First-principles data

| formula | space group | system | functional | V/N [Å³ per atom] | measured |
|---|---|---|---|---|---|
| CaSbO2Cl | P2_1/m | - | PBEsol+D3(BJ) | 17.9 | - |
| BaSrAg2Te2F2 | P4mm | - | PET-MAD-S 1.6 (machine-learned potential) | 23.9 | - |
| ScZnGaIn | Pmmm | - | r2SCAN | 18.4 | - |
| IrSi2 | Pnnm | - | HSE06 | 15.3 | - |
| Sc4Zr | I4/m | - | rev-vdW-DF2 | 23.3 | - |
| AuGaTe2 | P1 | - | PBEsol | 27.9 | - |
| Ba2ScO3F | P4/nmm | - | r2SCAN | 16.7 | - |
| Ti2CSi MAX phase | - | - | r2SCAN | 12.9 | - |
| Sn2GeSi | P3m1 | -0.75% biaxial strain in the (11-20) plane | r2SCAN | 27.7 | - |
| SnGe3 | P3m1 | -3% uniaxial strain parallel to [11-20] | r2SCAN | 25.3 | - |
| TiAs (titanium arsenide) | P6_3/mmc | - | PBEsol | 16.8 | - |
| low-cristobalite gallium phosphate | - | - | r²SCAN-L | 13.7 | volume = 13.89 Å³/atom (diffraction) |
| RbSnSb | R3m | - | r2SCAN | 39.4 | - |
| Cu4TiTe4 | I-42m | external pressure of 8 GPa | PET-OMAD-S (machine-learned potential) | 20.9 | - |
| Li3Ti3Ir3SnSi2 | Imm2 | - | rev-vdW-DF2 | 14.0 | - |
| ScGaAlN3 | Imm2 | (001) biaxial strain, ε = -3% | MACE-MPA-0 (machine-learned potential) | 9.6 | - |